Simulation summary

Compound & Symmetry & Case & experimental value & Functional & Result \\
\hline
Ba-Sr-Ag-Bi compound BaSrAgBi & F-43m & at 6 GPa & - & LC-ωPBE+SOC & calculated minimum direct band gap 3.786 eV \\
Pb2ScTaO6 (lead scandium tantalum oxide) & P4/mmm & - & - & DFT-HSE06 & calculated minimum direct band gap 3.152 eV \\
Cu2SiO3 & Cmc2_1 & +1.6% biaxial strain in the (100) plane & - & CAM-B3LYP & calculated minimum direct band gap 5.900 eV \\
CsTl2NbSe4 (cesium thallium niobium selenide) & I-42m & - & - & DD-RSH-CAM & calculated minimum direct band gap 3.251 eV \\
InCuSr2O3Te & P4/nmm & - & - & DFT-HSE06 & calculated minimum direct band gap 1.080 eV \\
Sr2SiO4 & I4/mmm & - & - & DFT-HSE06 & calculated minimum direct band gap 6.261 eV \\
MgCd2S3 (magnesium cadmium sulfide) & P3m1 & +3.6% biaxial strain in the (0001) plane & - & DFT (LDA) & calculated minimum direct band gap 1.161 eV \\
RbHS & I4mm & on the lattice of CsHS & - & DFT-HSE06 & calculated minimum direct band gap 3.695 eV \\
HfBaAs2O8 & P-3 & - & - & MS0 & calculated minimum direct band gap 4.632 eV \\
Ga2Te5 (gallium telluride) & I4/m & - & Ga2Te5 (I4/m): smallest direct gap = 1.36 eV (film, optical absorption corrected for scattering) & DFT-HSE06 & calculated minimum direct band gap 1.697 eV \\
BeZnS2 (beryllium zinc sulfide) & Pmc2_1 & - & - & DD-r2SCANH & calculated minimum direct band gap 5.077 eV \\
YAlF6 (yttrium aluminum fluoride) & Fm-3m & +1.5% biaxial strain in the (001) plane & - & DFT-HSE06 & calculated minimum direct band gap 9.391 eV; E(ε) − E(0) 5.607 meV atom⁻¹; direction-averaged in-plane stress σip (positive for tension) 3.670 GPa \\
Al2SeSI2 & P-1 & - & - & HSE12+SOC & calculated minimum direct band gap 3.033 eV \\
Y2SSe2 & Immm & - & - & MS2 & calculated minimum direct band gap 1.866 eV \\
Mg3SrO4 (magnesium strontium oxide) & Cmmm & - & - & DFT-PBEsol & calculated minimum direct band gap 3.155 eV \\
CsCl2 (cesium chloride) & C2/m & on the lattice of CsBr2 & - & DFT-HSE06 & calculated minimum direct band gap 3.813 eV \\
Sr5ZnO6 (strontium zinc oxide) & C2/m & - & - & PBEsol0 & calculated minimum direct band gap 4.824 eV \\
chalcopyrite MgSiP2 & - & -2.25% uniaxial strain along [001] & unstrained MgSiP2 (chalcopyrite, I-42d): band gap = 2.34 eV (UV-vis-NIR transmittance) & DFT-HSE06 & calculated minimum direct band gap 1.871 eV \\
AlGaAsSb & Pmm2 & - & - & DFT-HSE06 & calculated minimum direct band gap 1.014 eV \\
ordered Sn0.25Si0.75 & P-4m2 & - & - & GW (G0W0 from r2SCAN) & calculated minimum direct band gap 1.066 eV \\
wurtzite GaAs & - & - & GaAs (F-43m): band gap = 1.4 eV (300 K) & DFT-HSE06 & calculated minimum direct band gap 1.376 eV \\
Nb2Cu4TlKS8 & Pm & +2% biaxial strain in the (100) plane, other dimensions held & - & DFT-PBEsol & calculated minimum direct band gap 1.553 eV \\
GaAgGeSe4 & I-4 & -1.2% uniaxial strain along [100] & unstrained Ag0.5Ga0.5Ge0.5Se2 (alloy, I-42d): band gap = 1.86 eV & GW (G0W0 from HSE06) & calculated minimum direct band gap 2.519 eV \\
RbScTe2 (rubidium scandium telluride) & P6_3/mmc & on the lattice of RbYTe2 & - & DD-PBE0 & calculated minimum direct band gap 2.253 eV \\